First-principles data

| formula | symmetry | system | method | remark | result | experiment |
|---|---|---|---|---|---|---|
| Pt$_3$S$_2$Se$_4$ | No. 164 | - | r2SCAN+D3(BJ)+SOC | - | calculated band gap 0.00 eV | - |
| Li$_2$Ag$_3$ | No. 139 | - | PBE | doubtful: it includes the strain energy of another functional's geometry | E$_f$ -0.17 eV/atom | - |
| GaTaO$_4$ | No. 152 | - | PBEsol | doubtful: it includes the strain energy of another functional's geometry | E$_f$ -2.24 eV/atom | - |
| KNaGeAs$_2$ | No. 46 | - | PBE | - | lattice parameter along the a axis 6.650 Å; b-axis lattice constant 6.800 Å; c lattice constant 12.94 Å; ρ 3.230 g/cm^3; nearest-neighbor distance averaged over all atoms 2.795 Å; minimum distance from As to its nearest neighbors 2.484 Å | - |
| HfZr$_2$VN$_4$ | No. 25 | using the HfZr$_2$TiN$_4$ cell parameters | PBEsol | - | net spin moment 0.15 Bohr magnetons per atom | - |
| ZrNbSe$_2$Te$_2$ | - | nanosheet | LDA | - | electronic density of states near the Fermi level (within about 0.2 eV) 0.533 states/eV per atom | - |
| In2Ga2Al3P7 | I-4m2 | - | PET-OMAD-S (machine-learned potential) | - | E$_f$ -0.40 eV/atom | - |
| NbSiC2 | P3m1 | - | LDA | - | electronic density of states near the Fermi level (within about 0.2 eV) 0.247 states/eV per atom | - |
| HfO$_2$ | No. 137 | -2.4% (001) biaxial strain | MACE-MPA-0 (machine-learned potential) | - | strain energy 24.57 meV per atom; average in-plane stress (tensile positive) -15.12 GPa | - |
| Cd$_6$ZnSeTe$_6$ | No. 8 | - | r2SCAN | - | E$_f$ -0.58 eV/atom | - |
| GaS | - | nanosheet | PBE0 | - | ionization potential (IP) 7.21 eV | - |
| cubic ZrO$_2$ | No. 225 | - | r2SCAN+rVV10 | doubtful: it includes the strain energy of another functional's geometry | E$_f$ -3.82 eV/atom | ZrO2 (phase not stated): formation enthalpy -258.2 kcal/mol (298 K) |
| NbAs | No. 109 | -1.2% (001) biaxial strain | PBE | - | volume per atom 17.5 Å^3/atom | unstrained NbAs (I41md): volume 17.39 Å³/atom (diffraction) |
| moissanite-6H (SiC) | - | +1% (0001) biaxial strain | PBE | - | lattice parameter along the a axis 3.126 Å; c lattice constant 15.16 Å; ρ 3.115 g/cm^3; nearest-neighbor distance averaged over all atoms 1.902 Å; minimum distance from Si to its nearest neighbors 1.900 Å; d$_{max}$ from Si to its first coordination shell 1.911 Å | unstrained SiC (α (6H), P63mc): density 3.2 g/cm³; unstrained SiC (α, P63mc): a = 3.08, c = 15.1 Å (298 K) |
| W$_5$Ge$_3$Si$_7$ | No. 42 | uniaxially strained by +1% along [100] | PET-MAD-S 1.6 (machine-learned potential) | - | volume per atom 14.0 Å^3/atom | - |
| B2 NiAl | - | - | PBEsol | - | electronic density of states near the Fermi level (within about 0.2 eV) 0.406 states/eV per atom; avg. Fermi velocity v$_F$ 7.475 10⁵ m/s; Drude plasma energy ħω_p averaged over directions 7.268 eV; product of resistivity and electron mean free path, averaged over directions 7.247 10⁻¹⁶ Ω m² | - |
| AuTlTe$_2$ | No. 119 | -0.75% (001) biaxial strain | revPBE | doubtful: the average over energy may be far from the value at the Fermi level itself, and can even change the other way | electronic density of states near the Fermi level (within about 0.2 eV) 0.486 states/eV per atom | - |
| InSc$_2$N$_3$ | No. 164 | +1.6% (0001) biaxial strain | SevenNet-0 (machine-learned potential) | - | volume per atom 12.1 Å^3/atom | - |
| Hf$_2$CoGeSi$_3$ | No. 63 | - | PBE | - | maximum spin magnetic moment on a single atom 0.000 μ_B | - |
| CdMg$_4$O$_5$ | No. 119 | -2.4% (001) biaxial strain | PBEsol | - | volume per atom 12.5 Å^3/atom | - |
| hcp Ir | P63/mmc | +1.5% biaxial strain in the (11-20) plane | PBE | - | lattice strain Δd/d$_0$ of the (11$\bar{2}$0) planes -0.977 % | - |
| HfZrO$_4$ | No. 115 | uniaxially strained by -0.8% along [001] | PBEsol | - | calculated smallest direct gap 4.287 eV | - |
| TiPS$_3$ | No. 148 | +2% (0001) biaxial strain | LDA | - | net spin moment 0.07 Bohr magnetons per atom | - |
| B2 NiTi | Pm-3m | - | r2SCAN | - | volume per atom 13.4 Å^3/atom | NiTi (P21/m): volume 13.70 Å³/atom (diffraction) |
| AlB$_3$N$_2$As$_2$ | No. 156 | - | r2SCAN+rVV10 | - | E$_f$ 0.16 eV/atom | - |
| Cu$_2$HgHfS$_4$ | No. 121 | - | SevenNet-l3i5 (machine-learned potential) | without LO-TO splitting | maximum zone-center phonon frequency (no LO-TO splitting) 365 cm^-1 | - |
| Zn$_2$STe | No. 160 | - | PBE | - | Hill shear modulus 25.82 GPa; Hill-averaged Young's modulus 66.55 GPa; second-order elastic constant C$_{11}$ 90.85 GPa; second-order elastic constant C$_{12}$ 33.28 GPa; second-order elastic constant C$_{13}$ 29.96 GPa | - |
| GaSe | - | nanosheet, biaxially strained in plane by +1.6% | PBE | - | calculated band gap 1.47 eV | - |
| LaTaO$_4$ | No. 13 | - | PET-OMat-S (machine-learned potential) | - | volume per atom 14.0 Å^3/atom | LaTaO4 (Cmc21): volume 13.63 Å³/atom (diffraction) |
| cubic Laves phase ZrIr$_2$ | - | - | PBE | - | volume per atom 17.0 Å^3/atom | volume 16.61 Å³/atom (diffraction) |
| TiVO$_4$ | No. 119 | F$_{222}$ starting geometry | SCAN | - | electronic density of states near the Fermi level (within about 0.2 eV) 0.552 states/eV per atom; DOS spin polarization near E$_F$ 99.99 %; maximum spin magnetic moment on a single atom 1.057 μ_B | - |
| ZnHgTe$_2$ | No. 115 | +1.5% (001) biaxial strain | Stillinger-Weber (force field) | - | volume per atom 31.3 Å^3/atom | - |